First-principles data

Compound & Space group & System & Functional & Remark & Result & observed \\
\hline
Pb4SSeTe2 & R3m, No. 160 & - & r2SCAN & - & V/N 31.3 Å³/atom & - \\
zinc titanium oxide Zn6TiO8 & Fm-3m, No. 225 & -0.75% [111] uniaxial strain & WC & - & V/N 10.3 Å³/atom & - \\
PbTiF6 & Fm-3m & - & HSE06 & - & V/N 20.3 Å³/atom & - \\
barium strontium gallium silicide Ba3SrGa4Si4 & P-6m2, No. 187 & -2.25% [0001] uniaxial strain & HSE06 & - & V/N 25.7 Å³/atom & - \\
hafnium tungsten nitride Hf2W2N3 & Imm2, No. 44 & - & r2SCAN+SOC & - & V/N 12.0 Å³/atom & - \\
LuY3Ag2 & P4/mmm & - & rSCAN & - & E_form -0.20 eV atom⁻¹ & - \\
Ca-Y-Mg compound Ca2YMg3 & P4/mmm, No. 123 & - & PET-MAD-S 1.6 (machine-learned potential) & - & bulk modulus K 29 GPa & - \\
CSi11 & P3m1, No. 156 & - & LDA & doubtful: it includes the strain energy of another functional's geometry & E_form 0.19 eV atom⁻¹ & - \\
In3AlAs3N & R3m, No. 160 & - & LDA & - & density of states within about 0.2 eV of the Fermi energy 0.085 states/eV per atom & - \\
yttrium niobium silicide YNbSi & P4/nmm, No. 129 & - & HSE06 & - & V/N 20.7 Å³/atom & - \\
cobalt phosphosulfide & Pmn21, No. 31 & +2% [100] uniaxial strain & PBEsol & - & ΔE vs. the undeformed cell 3.973 meV per atom; uniaxial tensile stress (negative in compression) 4.895 GPa & - \\
palmierite-type Ba3Nb2O8 & R-3m & - & r2SCAN & - & V/N 17.4 Å³/atom & volume 17.29 Å³/atom (diffraction) \\
barium lead hafnium oxide BaPbHf2O6 & Imm2, No. 44 & - & PET-OMAD-S (machine-learned potential) & without LO-TO splitting & highest optical phonon frequency at Γ 797 cm⁻¹ & - \\
InAl3P2As2 & R3m & - & SOGGA & - & calculated bandgap 1.14 eV & - \\
WMoCo2 & Cmmm & - & LAK & - & E_form 0.36 eV atom⁻¹ & - \\
magnesium aluminum tin oxide MgAl2SnO6 & R3, No. 146 & (0001) biaxial strain, ε = +1% & PBEsol & - & V/N 9.9 Å³/atom & - \\
AlB2-type HfB2 & P6/mmm & - & PBEsol+SOC & - & density of states within about 0.4 eV of the Fermi energy 0.099 states/eV per atom & - \\
Ba-Co-Al compound Ba2CoAl & R3m, No. 160 & - & vdW-DF-cx & - & E_form 0.03 eV atom⁻¹ & - \\
SrCdS2O8 & R-3, No. 148 & - & HSE06+BSE & - & lowest direct exciton binding energy 0.889 eV; refractive index at 589 nm including excitonic effects 1.765 & - \\
Ni-Al compound Ni5Al3 & Cmmm, No. 65 & (100) biaxial strain, ε = -1% & r2SCAN & - & lattice constant a 6.676 angstrom; unit-cell parameter b 7.317 angstrom; lattice parameter c 3.688 angstrom; theoretical density 6.902 g/cm^3; mean nearest-neighbor separation 2.429 angstrom; minimum distance from Ni to its nearest neighbors 2.377 angstrom & unstrained Ni5Al3 (Cmmm): density 6.7 g/cm³ \\
C54-titanium disilicide & - & -1.2% [100] uniaxial strain & HSE06 & without LO-TO splitting & highest optical phonon frequency at Γ 447 cm⁻¹ & - \\
La-Zn-Ga-Al compound LaZn2GaAl & Imm2, No. 44 & - & LDA & - & density of states within about 0.2 eV of the Fermi energy 0.270 states/eV per atom & - \\
Sn2ScSbS5 & R3m, No. 160 & - & r2SCAN+rVV10 & without LO-TO splitting & highest optical phonon frequency at Γ 344 cm⁻¹ & - \\
Ti-Pd-In compound TiPdIn & P63/mmc, No. 194 & keeping the TiPdAl lattice & HSE06 & - & calculated bandgap 0.00 eV & - \\